First-principles data

With HSE06@PBE, we obtain for AlIn<sub>4</sub>SbPAs<sub>5</sub> (space group Cm) a computed band gap of 0.42 eV. With GGA-PBEsol, we obtain for TaNbP2 (space group Imm2) (-2% biaxial strain in the (010) plane) an energy relative to the unstrained cell of 13.28 meV/atom and a mean in-plane stress, positive in tension of -6.674 GPa. Calculations on intermetallic AgNiIn<sub>2</sub> (space group Pmm2) (external pressure of 16 GPa) with DFT-LDA yield a density of states within about 0.2 eV of the Fermi level of 0.363 states/eV per atom and a mean Fermi velocity of 7.564 10⁵ m/s. Calculations on ordered AlSe<sub>0.5</sub>S<sub>0.5</sub> (space group Pmn2<sub>1</sub>) (under uniaxial strain of +1.6% in the [100] direction) with PET-OMat-S (machine-learned potential) yield an energy relative to the unstrained cell of 1.438 meV/atom and a uniaxial stress, positive in tension of 1.174 GPa. With DFT-LDA, we obtain for tetragonal TlS (space group I4/mcm) a density of 8.110 g/cm³, a mean distance to the nearest neighbour of 2.728 Å, a lattice constant a of 7.582 Å, a lattice constant c of 6.736 Å and a mean distance from the S site to its 2 nearest neighbours of 2.551 Å. As measured, TlS (I4/mcm) has a density of 7.62 g/cm³ (tetragonal) and a = 7.81 Å (B37). With PBE+D3, we obtain for BiSbSeTe<sub>2</sub> (space group C2/m) ((100) biaxial strain, ε = -1.5%) an energy relative to the unstrained cell of 3.493 meV/atom and a mean in-plane stress, positive in tension of -1.181 GPa. With GFN1-xTB (tight binding), we obtain for V<sub>6</sub>CN<sub>5</sub> (space group P2/m) ((001) biaxial strain, ε = +1%) a volume of 8.5 Å³ per atom. With GGA-PBE, we obtain for Ge<sub>3</sub>C (space group C2/m) a volume of 17.4 Å³ per atom. Calculations on LaRe<sub>3</sub>Si<sub>2</sub> (lanthanum rhenium silicide) (space group P6/mmm) ((0001) biaxial strain, ε = +1%) with GGA-PBEsol yield a computed band gap of 0.00 eV. Calculations on CaCdZn<sub>4</sub>O<sub>6</sub> (calcium cadmium zinc oxide) (space group Cm) with GGA-PBE yield a formation energy of -1.55 eV per atom. With r²SCAN, we obtain for ordered Sn<sub>0.75</sub>Ge<sub>0.25</sub> (space group P-4m2) a density of states within about 0.2 eV of the Fermi level of 0.045 states/eV per atom. With GGA-PBE, we obtain for 15R-ZnS a lattice constant a of 3.849 Å, a lattice constant c of 47.22 Å, a density of 4.007 g/cm³, a mean distance to the nearest neighbour of 2.357 Å and a shortest distance from Zn to another atom of 2.357 Å. Experimentally, it has a = 3.82, c = 46.8 Å (15R, hexagonal axes). Experimentally, ZnS (phase not stated) has a density of 4.079 g/cm³ (300 K). With DFT-LDA, we obtain for ScInBi<sub>2</sub>O<sub>6</sub> (scandium indium bismuth oxide) (space group R3) a formation energy of -2.04 eV per atom. Calculations on Ge<sub>2</sub>CO<sub>6</sub> (space group C222) with GGA-PBE yield a formation energy of -1.22 eV per atom. With MACE-MPA-0 (machine-learned potential), we obtain for MgCuO2 (space group #166) a lowest optical phonon at the zone centre (negative if imaginary) of 151.5 cm⁻¹. With PET-OMAD-S (machine-learned potential), we obtain for NbWC (niobium tungsten carbide) (space group P3m1) (under uniaxial strain of +0.5% in the [11-20] direction) an energy relative to the unstrained cell of 0.233 meV/atom and a uniaxial stress, positive in tension of 1.352 GPa. With GGA-PBEsol, we obtain for an isolated sheet of CoNbSe<sub>4</sub> (cobalt niobium selenide) a work function of 4.76 eV. With AM05, we obtain for intermetallic CoNi<sub>2</sub>Fe<sub>2</sub> (space group R3m) (remark: doubtful: it includes the strain energy of another functional's geometry) a formation energy of 0.03 eV per atom. Calculations on an isolated sheet of PbO (lead oxide) with GGA-PBEsol (remark: doubtful: two programs disagree under PBEsol) yield a computed band gap of 2.37 eV. With SevenNet-0 (machine-learned potential), we obtain for a sheet of WVS4 a lowest optical phonon at the zone centre (negative if imaginary) of 108.7 cm⁻¹. With DFT-LDA, we obtain for α-PbO2 (space group Pbcn) (-1% biaxial strain in the (100) plane) (remark: doubtful: it relaxed to a cell whose proportions differ from the given one's by over 8%) a lowest optical phonon at the zone centre (negative if imaginary) of 39.17 cm⁻¹. With GGA-PBE, we obtain for MoBaP<sub>2</sub>O<sub>8</sub> (space group P-3m1) a density of states within about 0.4 eV of the Fermi level of 0.216 states/eV per atom, a spin polarisation near the Fermi level of 98.01 % and a largest spin moment on one atom of 1.623 μB. Experimentally, MoBaP2O8 (C2/m) has an ordered moment of 1.42 μB (for Mo, with a calculated covalent form factor, at 1.5 K, by neutron diffraction, on a powder). With PBE+U, we obtain for CaNdCrO<sub>4</sub> (calcium neodymium chromium oxide) (space group C2/m) a formation energy of -3.16 eV per atom. With PET-MAD-S 1.6 (machine-learned potential), we obtain for Ga<sub>3</sub>In<sub>2</sub>NAs<sub>4</sub> (space group R3m) an elastic constant C44 of 31.38 GPa, a Poisson's ratio (Hill average) of 0.272, a Vickers hardness (empirical estimate) of 5.585 GPa, a longitudinal speed of sound in a polycrystal of 4.588 km/s, a transverse speed of sound in a polycrystal of 2.569 km/s and an elastic Debye temperature of 302.5 K. Calculations on MnFeAlSb (manganese iron aluminum antimonide) (space group P2<sub>1</sub>) (under uniaxial strain of -1.5% in the [001] direction) with SevenNet-0 (machine-learned potential) yield an energy relative to the unstrained cell of 1.138 meV/atom and a uniaxial stress, positive in tension of -1.637 GPa. Calculations on ordered Sn<sub>0.125</sub>Ge<sub>0.875</sub> (space group Pmm2) with GGA-PBE yield a formation energy of 0.03 eV per atom. Calculations on ordered SnPbSe<sub>1.5</sub>Te<sub>0.5</sub> (space group P4/mmm) with r²SCAN yield a density of 7.056 g/cm³, a mean distance to the nearest neighbour of 3.097 Å, a lattice constant a of 6.214 Å, a lattice constant c of 6.194 Å and a mean distance from the Pb site to its 6 nearest neighbours of 3.104 Å. Calculations on ordered Mg<sub>0.5</sub>Zn<sub>0.5</sub>S<sub>0.75</sub>Se<sub>0.25</sub> (space group Amm2) with PW91 yield a computed band gap of 2.07 eV. With MACE-MPA-0+D3(BJ) (machine-learned potential), we obtain for Ga3As2Sb (space group Imm2) a volume of 24.6 Å³ per atom. With WC, we obtain for ordered AlAs<sub>0.5</sub>Sb<sub>0.5</sub> (space group P3m1) (-3% biaxial strain in (0001), no Poisson relaxation) an energy relative to the unstrained cell of 23.28 meV/atom and a mean in-plane stress, positive in tension of -5.092 GPa. Calculations on ordered TiS<sub>0.5</sub>SeTe<sub>0.5</sub> (space group P3m1) with rVV10 yield a formation energy of -0.95 eV per atom. Calculations on TaGe (tantalum germanide) (space group F-43m) with GGA-PBE yield a volume of 25.0 Å³ per atom.